Computed values

Measurements on unstrained GaSb (cubic, F-43m) find a band gap of 0.72 eV (300 K).
Task: estimate the DFT (LDA) result for zinc-blende GaSb (space group F-43m) (+0.75% uniaxial strain along [110]) (remark: doubtful: so small a gap may close between the k-points).
Answer: calculated band gap E_g 0.1 eV

Task: estimate the PET-OMat-S (machine-learned potential) result for YSc2N3 (space group C2/m) (+0.5% biaxial strain in the (100) plane).
Answer: total energy per atom referenced to zero strain 0.764 meV per atom and mean in-plane stress σ_∥ (positive = tensile) 1.970 GPa

Q: What does PET-MAD-S 1.6+D3(BJ) (machine-learned potential) give for cubic perovskite CsCdF3 (space group Pm-3m) (remark: without LO-TO splitting)?
A: The ω_max(Γ) is 390 cm^-1.

Task: estimate the rSCAN result for BaPbHfZrO6 (space group Pmmm) (remark: doubtful).
Answer: conduction-band effective mass 0.67 m_e

Q: What does DFT-HSE06 give for Ag6GeCrS8 (space group Pm) (+2% biaxial strain in the (010) plane)?
A: The calculated direct gap E_g,dir is 0.922 eV.

Q: What does PBE+D3(BJ) give for Al4Te2SeS (space group P3m1)?
A: The average volume per atom is 27 Å³ per atom.

Q: What does PBE+D3(BJ) give for WMoS2Se2 (space group Pm) (biaxial ε_∥ = -1.5%, (001) plane)?
A: The average volume per atom is 18 Å³ per atom.

Q: What does DFT-PBE give for ZrSi5N8 (space group Pm) (-1.6% biaxial strain in the (100) plane)?
A: The lattice constant a is 7.862 angstrom, the lattice constant b is 2.956 angstrom, the cell length c is 7.755 angstrom, the density is 3.559 g cm⁻³, the average nearest-neighbor distance is 1.752 angstrom and the shortest N–X distance (X in the first shell) is 1.686 angstrom.

Task: estimate the MACE-MPA-0 (machine-learned potential) result for HfZrTiSe6 (space group P3m1).
Answer: lowest ω_opt(Γ) (< 0 if imaginary) 31.86 cm^-1

Task: estimate the HSE06@PBE result for Ga2AlSbAs2 (space group Cm) (biaxial ε_∥ = +1%, (001) plane).
Answer: calculated direct gap E_g,dir 1.194 eV

Task: estimate the PBE+D3(BJ) result for SnReSSe3 (space group P3m1) (biaxial ε_∥ = -1%, (0001) plane).
Answer: average volume per atom 21 Å³ per atom

Q: What does DFT (LDA) give for LiNbO3-type manganese metastannate (remark: not the ground state; doubtful: it includes the strain energy of another functional's geometry)?
A: The ΔH_f is -1.7 eV/atom.

Task: estimate the HSE06@PBE result for BaPbZr2O6 (space group P4/mmm).
Answer: calculated band gap E_g 4.7 eV

Q: What does RPBE give for Ag2KVF6 (space group Fm-3m)?
A: The magnetic moment is 0.2 Bohr magnetons per atom.

Q: What does DFT-PBEsol give for RuFe2Pt (space group P4/mmm)?
A: The average volume per atom is 13 Å³ per atom.

As measured, In7Te10 (R32) has a volume of 35.52 Å³/atom (diffraction).
Q: What does PET-OMat-S (machine-learned potential) give for In7Te10 (space group R32)?
A: The average volume per atom is 39 Å³ per atom.

Task: estimate the DFT-r2SCAN result for manganese gallium nitride (space group Pm-3m) (magnetic ordering: ferromagnetic).
Answer: magnetic moment 1.6 Bohr magnetons per atom

Q: What does DFT-PBE give for PdSb2 (space group C2/c) (-3.6% biaxial strain in the (001) plane)?
A: The total energy per atom referenced to zero strain is 21.81 meV per atom and the mean in-plane stress σ_∥ (positive = tensile) is -3.669 GPa.

Task: estimate the DFT-PBEsol result for RuNiCu2 (space group P4/mmm).
Answer: lattice constant a 3.549 angstrom, cell length c 3.745 angstrom, density 10.10 g cm⁻³ and average nearest-neighbor distance 2.510 angstrom

In the lab, ZrAl3 (I4/mmm) shows a volume of 17.26 Å³/atom (diffraction).
Q: What does DFT-PBEsol give for tetragonal zirconium trialuminide?
A: The average volume per atom is 17 Å³ per atom.

Task: estimate the DFT (LDA) result for Pt3PdSi4 (space group Pm) (biaxial ε_∥ = +3.6%, (100) plane).
Answer: density of electronic states g(E) within roughly 0.2 eV on either side of the Fermi level 0.291 states/eV per atom

Task: estimate the DFT-r2SCAN result for Mg2ZnO3 (space group P-3m1) (biaxial ε_∥ = +2%, (0001) plane).
Answer: ε(0) 8

Task: estimate the EAM (force field) result for WMo2 (space group Fmmm) (+2% biaxial strain in the (100) plane).
Answer: average volume per atom 16 Å³ per atom

Q: What does DFT-PBEsol give for BaGeO3 (space group Amm2) (remark: doubtful)?
A: The calculated direct gap E_g,dir is 1.243 eV.

Q: What does MACE-MPA-0 (machine-learned potential) give for MgCu5O6 (space group Cm)?
A: The G_VRH is 16.76 GPa, the VRH-averaged elastic modulus E is 48.14 GPa, the ν_H is 0.436, the polycrystalline P-wave velocity is 5.351 km/s, the transverse sound velocity v_t of the polycrystalline aggregate is 1.800 km/s and the θ_D^el is 268.4 K.

Task: estimate the DFT-r2SCAN result for ZrTi2N3 (space group C2/m).
Answer: average volume per atom 10 Å³ per atom

In experiments on Si0.5Ge0.5 (diamond-type random alloy, Fd-3m), the highest zone-centre phonon is 490 cm⁻¹ (film, 300 K, Raman scattering).
Task: estimate the GFN1-xTB (tight binding) result for wurtzite Si0.5Ge0.5 (-2.4% (0001) biaxial strain, out-of-plane dimension fixed) (remark: without LO-TO splitting).
Answer: ω_max(Γ) 366 cm^-1

Task: estimate the DFT-r2SCAN result for Pt6TiSi2 (space group P-6) (biaxial ε_∥ = -2%, (0001) plane).
Answer: lattice constant a 6.545 angstrom, cell length c 3.613 angstrom, density 15.79 g cm⁻³, average nearest-neighbor distance 2.453 angstrom, shortest Ti–X distance (X in the first shell) 2.463 angstrom and longest Ti bond length in the first coordination shell 2.717 angstrom

Task: estimate the MACE-MPA-0 (machine-learned potential) result for ThAu (space group Cmcm) (remark: without LO-TO splitting).
Answer: ω_max(Γ) 101 cm^-1

Q: What does DFT-PBEsol give for ZrOS (space group F-43m) (on the lattice of CeOS)?
A: The calculated direct gap E_g,dir is 1.280 eV.

Q: What does DFT-r2SCAN give for Sr2TiNbO6 (space group P4/mmm) (under 9 GPa)?
A: The density of electronic states g(E) within roughly 0.2 eV on either side of the Fermi level is 0.190 states/eV per atom.

Task: estimate the DFT-PBEsol result for potassium fluorotitanate (space group P-3m1) (remark: doubtful).
Answer: conduction-band effective mass 9.19 m_e